Calculated properties

Compound  Space group  Case  Method  Remark  Result  measured
tetragonal PbCoS2  P4/nmm, tetragonal  ferromagnetic (110) sheets with alternating magnetization  GAM  doubtful  magnetic moment 0.00 μB per atom  -
rhombohedral AuGaSe2  R-3m, rhombohedral  -  r2SCAN  doubtful: the gap is so narrow that the bands may be inverted  electron effective mass 0.10 m_e  -
NbVN2  Pmm2  -  r2SCAN  -  volume per atom 9.7 Å^3/atom  -
rhombohedral CdGeO3  R-3c, rhombohedral  -  PET-OMAD-S (machine-learned potential)  -  volume per atom 10.4 Å^3/atom  CdGeO3 (C2/c): volume = 12.98 Å³/atom (diffraction)
tetragonal CaIn2Se4  P-42m, tetragonal  -  PBEsol+D3(BJ)  doubtful  hole effective mass (harmonic mean over directions) 1.436 m_e  -
Ta6Al7  R-3m  -2% uniaxial strain along [11-20]  LDA  -  D(E) averaged from about 0.4 eV below to about 0.4 eV above E_F 0.588 states/eV per atom  -
WSe2  P-6m2  at 1.5 GPa  rev-vdW-DF2  -  calculated E_g^dir 1.576 eV  WSe2 (P63/mmc) at ambient pressure: smallest direct gap = 1.62 eV (spectroscopic ellipsometry)
monoclinic TiPd2CoSi4  Pm, monoclinic  -  r2SCAN  -  E_f -0.40 eV atom⁻¹  -
triclinic BaSrY2O5  P-1, triclinic  under biaxial strain of -1.5% in the (001) plane  r2SCAN  -  volume per atom 16.4 Å^3/atom  -
Ba4Mg3Zn  P4/mmm  -  rMS-RPBEl  -  volume per atom 40.8 Å^3/atom  -
B-Ta2O5  C2/c  -  evGW@r²SCAN  -  calculated E_g^dir 5.563 eV  Ta2O5 (Amm2): band gap = 4.0 eV (powder, diffuse reflectance)
TaVIr6  P-6m2  -  PBEsol  -  volume per atom 14.2 Å^3/atom  -
rhombohedral ordered ZnSn0.5Ge0.5O3  R3, rhombohedral  -  rigid-ion Morse (force field)  -  volume per atom 10.2 Å^3/atom  -
triclinic CrPt4  P-1, triclinic  -  PBEsol+DMFT  -  max. long-lived d moment (PM state) 2.897 μ_B; max. instantaneous d moment 3.329 μ_B  -
orthorhombic Ca3LuNP2  Immm, orthorhombic  -  PBEsol  -  Voigt–Reuss–Hill shear modulus 53.18 GPa; aggregate Young's modulus Y (VRH) 128.9 GPa; Poisson's ratio (Voigt–Reuss–Hill average) 0.212; polycrystalline P-wave velocity 5.906 km s⁻¹; transverse acoustic velocity v_T in polycrystalline form 3.570 km s⁻¹  -
orthorhombic Al3In3P2As3Sb  Pmm2, orthorhombic  -  HSEsol  -  calculated band gap 1.20 eV  -